Computed values

compound  space group  case  experimental value  functional  remark  result
SnCdSeS  R3m  1 + 1 superlattice  -  mBJ  -  computed VBM–CBM gap 0.62 eV
GeSb$_{2}$S$_{4}$  -  isolated sheet  -  rev-vdW-DF2  -  lattice parameter a 3.843 angstrom; mean nearest-neighbour distance 2.657 angstrom; geometric thickness (center to center of the outermost atoms) 10.06 angstrom
NaLiTaNbO6  R3  1 + 1 superlattice  -  PBE  -  electron effective mass m* 1.40 m_0
ordered MoS$_{0.75}$SeTe$_{0.25}$  P3m1, #156  -  -  vdW-DF  doubtful: it includes the strain energy of another functional's geometry  heat of formation -0.65 eV atom⁻¹
Co$_{3}$V  I4/mmm, #139  -  -  PBE  -  net magnetization 0.49 Bohr magnetons per atom
indium(II) telluride (InTe)  -  isolated sheet, two layers, parallel, Te over a hollow  -  PBE+D3(BJ)  -  lattice parameter a 4.309 angstrom; mean nearest-neighbour distance 2.823 angstrom; geometric thickness (center to center of the outermost atoms) 14.30 angstrom; spacing d between monolayer centers in the bilayer 8.699 angstrom
NiRuSi4  P4/mmm  1 + 1 superlattice  -  r2SCAN  doubtful: it includes the strain energy of another functional's geometry  heat of formation -0.34 eV atom⁻¹
rhombohedral trinickel disulphide  -  -  formation enthalpy = -216.3 kJ/mol (hexagonal, 298 K)  LDA  -  heat of formation -0.56 eV atom⁻¹
Pb$_{3}$SnTe$_{4}$  R3m, #160  -  -  PBEsol  -  lattice parameter a 9.058 angstrom; c lattice constant 11.10 angstrom; density 7.903 g/cm³; mean nearest-neighbour distance 3.181 angstrom; average distance between Te and its 6 nearest neighbours 3.203 angstrom
tungstia (WO$_{3}$)  Pm$\bar{3}$m, #221  -  formation enthalpy = -843 kJ/mol (ReO3 type)  PBE  -  heat of formation -2.14 eV atom⁻¹
indium(II) sulfide (InS)  -  isolated sheet, two layers, turned 180°, S over In  -  optB88-vdW  -  ionization energy 6.46 eV
Sb$_{2}$Se$_{2}$Te  -  isolated sheet, two layers, parallel, Se over Te  -  HSE06@PBE  -  computed VBM–CBM gap 0.58 eV
Pb2Sn2TeSSe2  P4/mmm  1 + 1 superlattice  -  PET-OMat-S (machine-learned potential)  -  modulus of rigidity (Hill average) 21.74 GPa; polycrystalline Young's modulus (Hill) 56.37 GPa; elastic stiffness coefficient c$_{11}$ 73.16 GPa; elastic stiffness coefficient c$_{12}$ 48.64 GPa; elastic stiffness coefficient c$_{13}$ 14.83 GPa; elastic stiffness coefficient c$_{33}$ 112.2 GPa
NbTi$_{5}$  Cm, #8  -  -  PBE  -  heat of formation 0.05 eV atom⁻¹
Fe$_{4}$AlZr  Pmma, #51  2 + 2 superlattice  -  PBE  -  net magnetization 1.07 Bohr magnetons per atom
VNbTa$_{2}$C$_{4}$  P$\bar{6}$m2, #187  1 + 1 superlattice  -  r2SCAN  doubtful: it includes the strain energy of another functional's geometry  heat of formation -0.24 eV atom⁻¹
CaBaNCl  R3m, #160  -  -  WC  -  computed VBM–CBM gap 1.73 eV
CuAu$_{3}$Sb$_{4}$  P2/m, #10  -  -  PET-OMAD-S (machine-learned potential)  -  K$_{0}$ 92 GPa
zirconium disulphide (ZrS$_{2}$)  -  isolated sheet  -  PBE+rVV10L  -  electron affinity χ 5.32 eV
MoTaAs$_{2}$  P2$_{1}$/m, #11  -  -  PBE  -  density 10.28 g/cm³; mean nearest-neighbour distance 2.554 angstrom; lattice parameter a 6.114 angstrom; length of lattice vector b 3.454 angstrom; c lattice constant 6.529 angstrom; conventional unit cell angle β 90.64 degrees
stannic sulfide (SnS$_{2}$)  -  isolated sheet, two layers, parallel, S over Sn  -  PBEsol+D3  -  electron affinity χ 5.53 eV
Ga2AlInP4  P-42m  1 + 1 superlattice  -  HSE06@PBE  -  computed VBM–CBM gap 2.07 eV
niobium dioxide fluoride (NbO$_{2}$F)  P4/mmm, #123  -  NbO2F (alloy, Pm-3m): band gap = 3.29 eV (UV-vis diffuse reflectance)  PBEsol  -  computed VBM–CBM gap 0.96 eV
MnNi  P$\bar{6}$m2, #187  -  MnNi (L1_0, P4/mmm): band gap = 0 eV (a metal, no gap)  PW91  doubtful  computed VBM–CBM gap 0.00 eV